[DFT-LDA] rhombohedral ordered W0.5Mo0.5S2 in R3m, +1.2% (0001) biaxial strain: effective mass of electrons = 0.64 m₀
[GGA-PBE] monoclinic Ga2GeSiO7 in Cm, using the In2GeSiO7 cell parameters: effective mass of electrons = 0.24 m₀
[BLYP+D3] orthorhombic disilicon dinitride oxide in Cmc2_1, uniaxially strained by +2% along [100], zero transverse strain: effective mass of electrons = 0.54 m₀
[DFT-LDA] trigonal In4Te2SeS in P3m1, -4.5% (0001) biaxial strain (remark: doubtful: the gap is so narrow that the bands may be inverted): effective mass of electrons = 0.07 m₀
[GGA-PBE] tetragonal strontium zirconium trioxide, ε_[110] = -2%, uniaxial: effective mass of electrons = 0.72 m₀
[DFT-LDA] TiSiO4 in Cmmm: effective mass of electrons = 0.78 m₀
[r2SCAN meta-GGA] cubic GeC7 in P-43m, -1% (001) biaxial strain: effective mass of electrons = 0.41 m₀
[GGA-PBE] orthorhombic ordered Ta1.5Nb0.5O5 in Pmm2, +1% (001) biaxial strain: effective mass of electrons = 0.59 m₀
[PBEsol+U] HfTi3O8 in P2/m (remark: doubtful): effective mass of electrons = 0.89 m₀
[GGA-PBE] rhombohedral Ag2TaNbO6 in R3, +3.6% (0001) biaxial strain: effective mass of electrons = 0.90 m₀
[DFT-LDA] InF3 in Pm-3m: effective mass of electrons = 0.40 m₀
[MS2] trigonal Hf3Si3N8 in P31c: effective mass of electrons = 1.64 m₀
[GGA-PBEsol] orthorhombic SrSc2HfO6 in Imm2, +1.5% (001) biaxial strain: effective mass of electrons = 1.36 m₀
[GGA-PBEsol] monoclinic cadmium metastannate in C2/m, using the ZnSnO3 cell parameters: effective mass of electrons = 0.28 m₀
[r2SCAN meta-GGA] Pb2Se2VO8Cl in P21, at 6 GPa: effective mass of electrons = 1.84 m₀
[GGA-PBEsol] SnSiO4 in P2, -0.75% uniaxial strain along [010]: effective mass of electrons = 0.48 m₀
[rev-vdW-DF2] hexagonal GaB5N3P3 in P-6m2: effective mass of electrons = 0.33 m₀
[AM05] orthorhombic Ta3VO10 in Amm2 (remark: doubtful): effective mass of electrons = 1.27 m₀
[DFT-LDA] rhombohedral AlBN2 in R3m, ε_[0001] = -0.5%, uniaxial: effective mass of electrons = 0.41 m₀
[GGA-PBEsol] CdZn4S4Se in R3m, +4.5% shear strain between [1-100] and [0001]: effective mass of electrons = 0.11 m₀
[DFT-LDA] monoclinic SnSi2CO8 in C2: effective mass of electrons = 0.61 m₀
[GGA-PBE] orthorhombic ordered Ge0.4Sn0.6O2 in Cmmm: effective mass of electrons = 0.17 m₀
[GGA-PBE] rhombohedral PbSi4C5 in R3m: effective mass of electrons = 0.37 m₀
[GGA-PBEsol] monoclinic ordered In0.5Ga0.5P in Cm: effective mass of electrons = 0.08 m₀; vs measured: In0.5Ga0.5P (alloy, F-43m): electron mass = 0.092 m_e (film, optically detected cyclotron resonance)
[PBE+D4] InGa2AlO6 in Cm, -1.6% biaxial strain in the (001) plane: effective mass of electrons = 0.23 m₀
[GGA-PBEsol] rhombohedral MgZn4S3Se2 in R3m: effective mass of electrons = 0.15 m₀
[GLLB-SC] CdZnSi2S6 in R3, +3.38% shear strain between [11-20] and [1-100]: effective mass of electrons = 0.65 m₀
[GGA-PBEsol] monoclinic ScAl3O6 in Cm, under biaxial strain of +3.6% in the (100) plane, other dimensions fixed: effective mass of electrons = 0.46 m₀
[r2SCAN meta-GGA] TiSiC2 in P3m1 (remark: doubtful): effective mass of electrons = 0.95 m₀
[r2SCAN meta-GGA] cubic potassium metatantalate, under biaxial strain of -3% in the (001) plane, other dimensions fixed: effective mass of electrons = 0.40 m₀; vs measured: unstrained KTaO3 (perovskite, Pm-3m): electron mass = 0.69 m_e
[GGA-PBEsol] monoclinic hafnium(IV) oxide in P2_1/c: effective mass of electrons = 1.26 m₀
[revTPSS] HfGeSi2O8 in P3m1: effective mass of electrons = 0.63 m₀